DFT results

Crystal  Symmetry  Case  Theory  Remark  Result  measured
AgAl4Si  No. 166  -  PBEsol  -  volume per atom 18 Å^3/atom  -
ScGaAl2N4  No. 10  -  PBEsol  -  minimum optical phonon frequency ω_min at the Γ point (imaginary modes negative) 152.2 cm⁻¹; average high-frequency dielectric constant 7.391; directionally averaged lattice thermal conductivity κ_L at 300 K 13.06 W/m·K; lattice thermal conductivity (κ_xx + κ_yy + κ_zz)/3 at 300 K with one isotope per element 13.10 W/m·K; long-wavelength refractive index n_∞ averaged over polarisation directions 2.719  -
AgSbSn  I4mm  -  PBEsol+SOC  -  mean density of states in a window of roughly ±0.2 eV centred on E_F 0.475 states/eV per atom  -
HfTaNb  No. 156  -  HSE06  -  calculated energy band gap 0.0 eV  -
NbW2AlN4  No. 156  -  mBEEF  -  volume per atom 12 Å^3/atom  -
BaSrAgBi  No. 216  (111) plane strained biaxially by +3%  SCAN  -  calculated energy band gap 0.1 eV  -
RuCoNiAl3  No. 99  -  HSE06  -  minimum optical phonon frequency ω_min at the Γ point (imaginary modes negative) 138.8 cm⁻¹  -
CuAlCOCl4  No. 2  -  MACE-MPA-0+D3(BJ) (machine-learned potential)  doubtful  volume per atom 25 Å^3/atom  volume 24.41 Å³/atom (298 K, diffraction)
RbKInF5  Pmmm  -  r2SCAN+D3(BJ)-ATM  -  static k value 11  -
Pb4Se3S5  Cm  -  PET-OMat-S (machine-learned potential)  -  heat of formation 0.0 eV/atom  -
Co2N  No. 58  +1.8% shear deformation between [010] and [100]  HSE06  -  mean density of states in a window of roughly ±0.2 eV centred on E_F 0.414 states/eV per atom; strain energy per atom 1.428 meV/atom; σ_shear 2.937 GPa  -
MnInAl2  No. 139  -  LDA+SOC  -  mean density of states in a window of roughly ±0.2 eV centred on E_F 0.509 states/eV per atom; highest spin moment of any atom 2.239 Bohr magnetons; magnitude of the largest atomic orbital magnetic moment 0.042 Bohr magnetons  -
HfZrTiSSe5  No. 1  -  optB88-vdW  -  volume per atom 24 Å^3/atom  -
ScTiMn4  F-43m  -  SevenNet-0 (machine-learned potential)  -  volume per atom 13 Å^3/atom  -
Y2CN2O2  P-3m1  -  HSE06  -  calculated minimum vertical band gap 5.227 eV  -
Ti3Ge4Si2  No. 21  -  AM05  -  heat of formation -0.6 eV/atom  -
SiSe2  No. 14  -  MACE-MPA-0+D3(BJ) (machine-learned potential)  -  volume per atom 27 Å^3/atom  SiSe2 (Ibam): volume 28.28 Å³/atom (diffraction)
InBN2  No. 122  -  PBEsol  -  volume per atom 10 Å^3/atom  -
InAl3Ga3P4Sb3  No. 8  (001) plane strained biaxially by +1.5%  SevenNet-0+D3(BJ) (machine-learned potential)  without LO-TO splitting  highest optical phonon frequency at Γ 411 cm⁻¹  -
Mg3CdO4  Pmmm  -0.75% uniaxial strain along [100]  HSE06  -  calculated minimum vertical band gap 4.413 eV; strain energy per atom 0.482 meV/atom; uniaxial stress (tension positive) -1.997 GPa  -
MgY2GeO6  No. 148  -  BLYP  -  calculated energy band gap 3.9 eV  -
thortveitite (Sc2Si2O7)  -  -  r2SCAN  -  volume per atom 12 Å^3/atom  volume 11.47 Å³/atom (diffraction)
BaAu2P2  I4/mmm  -  PET-OMAD-S (machine-learned potential)  -  volume per atom 20 Å^3/atom  -
TiVMo2O6  R3  +1.2% biaxial strain in the (0001) plane  PBEsol  doubtful: it relaxed to a cell whose proportions differ from the given one's by over 8%  magnetic moment per atom 0.1 μB per atom  -
antiferroelectric KCN  -  +2.25% shear deformation between [001] and [100]  HSE06  -  calculated energy band gap 6.9 eV  -
CuS  No. 216  -  r2SCAN  -  heat of formation -0.3 eV/atom  CuS (covellite, P63/mmc): formation enthalpy -53.1 kJ/mol (298.15 K)
Mg4IrPdIn2  No. 187  -  PBEsol  -  volume per atom 19 Å^3/atom  -
CsMgAuSeS  No. 12  -  MACE-MPA-0 (machine-learned potential)  -  heat of formation -1.0 eV/atom  -
MgCdHgMnO4  Cm  on the lattice of MgCdHgZnO4  PBEsol  -  mean density of states in a window of roughly ±0.2 eV centred on E_F 0.290 states/eV per atom; spin polarisation near the Fermi level 57.85 %; highest spin moment of any atom 3.459 Bohr magnetons  -
rock-salt TaC  No. 225  under uniaxial strain of +1.5% in the [111] direction  PET-MAD-S 1.6 (machine-learned potential)  -  strain energy per atom 1.742 meV/atom; uniaxial stress (tension positive) 3.520 GPa  -
Nb2Ag  No. 129  -  HSE06  -  volume per atom 18 Å^3/atom  -
VWGe2Si2  C2/m  -  HISS  -  mean density of states in a window of roughly ±0.2 eV centred on E_F 0.256 states/eV per atom  -